| Crystal | Space group | System | expt. | Theory | Remark | Result |
|---|---|---|---|---|---|---|
| Ge3 Lu5 | P6_3/mcm | - | a = 8.24, c = 6.17 Å (hexagonal) | r2SCANh | - | lattice constant a 8.255 Å; lattice constant c 6.199 Å |
| Nd2 Te3 | Pnma | - | volume 31.72 Å³/atom (153 K, diffraction) | HSEsol | - | volume 31.6 Å³/atom |
| jamesonite Pb4FeSb6S14 | - | - | volume 24.14 Å³/atom (diffraction) | AM05 | - | volume 23.1 Å³/atom |
| Cd1 Cs1 Dy1 Se3 | Cmcm | - | band gap 2.57 eV (single crystal, (010) face) | rev-vdW-DF2 | 4f levels left out | calculated band gap 2.00 eV |
| A15 Cr3Si | - | - | - | r2SCAN+rVV10 | in its own antiferromagnetic order | net moment 0.00 μB/atom |
| YbIn3 | Pm-3m | - | a = 4.611 Å (diffraction) | r²SCAN | - | lattice constant a 4.604 Å |
| orthorhombic K3SbS4 | - | - | a = 10.731, b = 11.279, c = 7.709 Å (powder, 295 K, synchrotron X-ray diffraction, on the paper's own axes) | vdW-DF-cx | - | lattice constant a 10.596 Å; lattice constant b 11.231 Å; lattice constant c 7.658 Å |
| CoBr2 | P-3m1 | on the r2SCAN+U+rVV10 structure | - | r2SCAN+U+rVV10 with independent particles and r2SCAN+U+rVV10's gap, at 589 nm | - | refractive index 2.22; birefringence 0.0836 |